compound & symmetry & system & theory & remark & average volume per atom [Å^3/atom] & experiment \\
\hline
tetragonal ZnAl₂Se₄ & I4̄ & ε_[001] = -3%, uniaxial & DFT-r2SCAN & - & 24.0 & unstrained ZnAl2Se4 (I-4): volume = 23.58 Å³/atom (diffraction) \\
GeSi3O8 & C2 & -1.6% biaxial strain in the (001) plane & rigid-ion Morse (force field) & - & 13.9 & - \\
SrPbTi2O6 & P4/mmm & -0.5% biaxial strain in the (001) plane & MACE-MPA-0 (machine-learned potential) & - & 12.3 & - \\
monoclinic InGaScAlO₆ & Cm & - & PET-OMat-S (machine-learned potential) & - & 11.8 & - \\
tetragonal TiVO₄ & I4̄m2 & relaxed from the Imm2 structure & SevenNet-0 (machine-learned potential) & - & 11.6 & - \\
HfPtSe4 & C2/m & - & vdW-DF-C09 & - & 22.6 & - \\
tetragonal Ti₂CuAl & P4/mmm & under biaxial strain of +0.5% in the (001) plane & DFT-r2SCAN & - & 15.1 & - \\
monoclinic SnGe₂SiO₈ & C2/m & under biaxial strain of -3% in the (001) plane & MACE-MPA-0 (machine-learned potential) & - & 9.6 & - \\
WMo & Ama2 & - & DFT-PBEsol & - & 15.8 & - \\
tetragonal NbP & I4₁md & under biaxial strain of -0.8% in the (100) plane & DFT (LDA) & - & 15.2 & - \\
matlockite-type BaFCl & P4/nmm & P = 1 GPa & PBEsol+D3 & - & 21.9 & BaFCl (P4/nmm) at ambient pressure: volume = 23.25 Å³/atom (diffraction) \\
tetragonal BaSr₂Hf₃O₉ & P4/mmm & - & SevenNet-l3i5 (machine-learned potential) & - & 14.4 & - \\
rhombohedral MgZnO₂ & R3m & P = 8 GPa & rigid-ion Morse (force field) & - & 11.3 & - \\
rhombohedral In₄Al₄P₄Sb₃As & R3m & under biaxial strain of +1% in the (0001) plane & DFT-PBE & - & 27.7 & - \\
monoclinic PtCu₂Al & P2/m & - & revTPSS & - & 13.0 & - \\
orthorhombic ZrPtSi₂ & Pmn2₁ & under biaxial strain of -1.2% in the (010) plane & PET-OMat-S (machine-learned potential) & - & 15.7 & - \\
cuprite (Cu₂O) & - & under biaxial strain of +1.6% in the (001) plane & DFT-PBEsol & - & 12.8 & unstrained Cu2O (Pn-3m): volume = 12.96 Å³/atom (diffraction) \\
monoclinic Cd₄CuGaO₆ & P2/m & P = 6 GPa & PET-OMat-S (machine-learned potential) & - & 12.0 & - \\
trigonal PbZnSeTe & P3m1 & - & RPBE & - & 35.9 & - \\
bixbyite In₂O₃ & - & under biaxial strain of -3% in the (001) plane & PET-OMAD-S (machine-learned potential) & - & 12.7 & unstrained In2O3 (Ia-3): volume = 12.94 Å³/atom (diffraction) \\
monoclinic TaNbO₅ & Cm & - & SevenNet-0 (machine-learned potential) & - & 14.4 & - \\
Ga6AsSb5 & Pm & - & DFT-PBEsol & - & 27.5 & - \\
TiAl3-type VPd₃ & - & - & DFT-r2SCAN & doubtful & 14.5 & volume = 14.34 Å³/atom (diffraction) \\
cubic Ni₃Si & Pm3̄m & - & DFT-r2SCAN & - & 10.4 & - \\